YScSe3 (P2/m)
functional: r2SCAN+rVV10
volume: 26.1 Å³/atom

LaPt2 (P6/mmm)
functional: r²SCAN
volume: 23.0 Å³/atom
observed: LaPt2 (Fd-3m): volume = 19.43 Å³/atom (diffraction)

Ca2LaTl (P4/mmm)
functional: r²SCAN
volume: 33.1 Å³/atom

LaBi3O4Te2 (C2/m)
functional: r2SCAN+D4
volume: 20.6 Å³/atom

Cd2ReO4 (Imm2)
functional: r²SCAN
volume: 13.2 Å³/atom

BeCO3·H2O (Cc)
functional: HSE
volume: 9.2 Å³/atom

Sm4Tl3Si2 (Cmmm)
functional: r²SCAN
volume: 25.8 Å³/atom

dipotassium tetrabromopalladate (P4/mmm)
functional: HSEsol
volume: 33.4 Å³/atom
observed: volume = 33.79 Å³/atom (diffraction)

CsKBa2F6 (P2_1/m)
functional: r²SCAN
volume: 21.4 Å³/atom

GdTaRu2 (Fm-3m)
functional: r²SCAN
volume: 17.5 Å³/atom

potassium bromate (R3m)
functional: r²SCAN
volume: 16.9 Å³/atom
observed: volume = 16.95 Å³/atom (diffraction)

RbNaPb2Se3 (P-1)
functional: r2SCAN+rVV10
volume: 31.7 Å³/atom

thallium monofluoride (Pbcm)
functional: HSE
volume: 25.3 Å³/atom
observed: volume = 21.68 Å³/atom (diffraction)

NaPt2B2 (Fddd)
functional: r²SCAN
volume: 14.9 Å³/atom

NaCrBr3 (P2_1/c)
functional: r2SCAN+rVV10
volume: 24.9 Å³/atom

ZrNiAl-type LaPtSn, non-spin-polarized
functional: GGA-PBE
volume: 24.2 Å³/atom
observed: LaPtSn (Pnma): volume = 23.63 Å³/atom (diffraction)

Cd2UF8 (I-42m)
functional: r2SCAN+U
volume: 14.7 Å³/atom

Fe(OH)Cl (Pc)
functional: r2SCAN+rVV10
volume: 12.7 Å³/atom

LiTiPd2Sb2 (I-42d)
functional: GGA-PBE
volume: 20.1 Å³/atom

CsKSe (Pnma)
functional: HSE
volume: 39.3 Å³/atom

Rb3Te2S (P-62m)
functional: r2SCAN+rVV10
volume: 42.1 Å³/atom

β-silver gallate
functional: r²SCAN
volume: 13.6 Å³/atom
observed: volume = 13.59 Å³/atom (293 K, diffraction)

RbAgScF6 (I-4m2)
functional: r2SCAN+rVV10
volume: 16.8 Å³/atom

KVBr3 (P63/mmc)
functional: r2SCAN+U
volume: 30.0 Å³/atom